First-principles data

Within r2SCAN+rVV10, tetragonal Ca38Mn7Bi15N15 [P4/mmm] is found to have a bulk modulus K of 63 GPa.
monoclinic wolframite scandium niobate was studied in r2SCAN, where its bulk modulus K equals 180 GPa.
Within r2SCAN, tetragonal Ba2Nb5O9 [P4/mmm] is found to have a bulk modulus K of 194 GPa.
Within r2SCAN, tetragonal AuAl [I41/amd] is found to have a bulk modulus K of 123 GPa.
Within r2SCAN, orthorhombic MgMnN2 [Pnma] is found to have a bulk modulus K of 157 GPa.
Cu25Al7 [Fm-3m] was studied in r2SCAN, where its bulk modulus K equals 153 GPa.
triclinic CsK4GeO3(NH)(NH2) [P1] was studied in r2SCAN, where its bulk modulus K equals 31 GPa.
Within r2SCAN+U, Lu3Cu2FeO7 [P3m1] is found to have a bulk modulus K of 152 GPa.
Within r2SCAN, tetragonal ZrTcO4 [I41md] is found to have a bulk modulus K of 227 GPa.
Within r2SCAN+U, Fe3O4 [Cc] is found to have a bulk modulus K of 172 GPa. In experiments on Fe3O4 (spinel, Fd-3m), the bulk modulus is 198 GPa (300 K, powder XRD equation of state).
monoclinic BaZnFeF7 [P21/c] was studied in r2SCAN+U, where its bulk modulus K equals 65 GPa.
Within r2SCAN, orthorhombic silicon tetrachloride (SiCl4) [Pbcn] is found to have a bulk modulus K of 3 GPa.
cubic TlCu3O4 [Fm-3m] was studied in r2SCAN+U, where its bulk modulus K equals 141 GPa.
Within r2SCAN, hexagonal Co15Ni2Pd [P-62m] is found to have a bulk modulus K of 221 GPa.
Within r2SCAN, triclinic BaCl2F7 [P1] is found to have a bulk modulus K of 26 GPa.
Within r2SCAN+U+rVV10, monoclinic CrSbF10 [P21/c] is found to have a bulk modulus K of 17 GPa.
trigonal CoRu3 [P-3m1] was studied in r2SCAN, where its bulk modulus K equals 297 GPa.
Within r2SCAN, orthorhombic Nb3Mn6GaGe2 [Immm] is found to have a bulk modulus K of 121 GPa.
Within r2SCAN+rVV10, cubic germanium phosphide (GeP) [Fm-3m] is found to have a bulk modulus K of 102 GPa.
Within PBEsol, TiNb2S4 [Pnnm] is found to have a bulk modulus K of 116 GPa.
triclinic InTiF6 [P-1] was studied in r2SCAN+U, where its bulk modulus K equals 20 GPa.
Within r2SCAN, tetragonal Mn4Rh4C [I4/mmm] is found to have a bulk modulus K of 178 GPa.
rhombohedral Ti3Mn6Al2Si2 [R-3m] was studied in PBEsol, where its bulk modulus K equals 204 GPa.
rhombohedral LiFe6Ge4 [R-3m] was studied in r2SCAN, where its bulk modulus K equals 125 GPa.
tetragonal LuTaOs4Sn2 [P4/mmm] was studied in r2SCAN, where its bulk modulus K equals 231 GPa.
Within r2SCAN, tetragonal RhPt3Zn4 [P4/mmm] is found to have a bulk modulus K of 198 GPa.
BiFe2CrO6 [R3] was studied in r2SCAN+U, where its bulk modulus K equals 172 GPa.
Within r2SCAN, ZnZrN2 [P63mc] is found to have a bulk modulus K of 193 GPa.
Within r2SCAN, tetragonal TaMoN [P4/nmm] is found to have a bulk modulus K of 323 GPa.
tetragonal Fe3Co2Be [P4/mmm] was studied in r2SCAN, where its bulk modulus K equals 177 GPa.
Within r2SCAN, rhombohedral Mn3CoSi4 [R3] is found to have a bulk modulus K of 186 GPa.
La2CuIn [Fm-3m] was studied in PBEsol, where its bulk modulus K equals 53 GPa.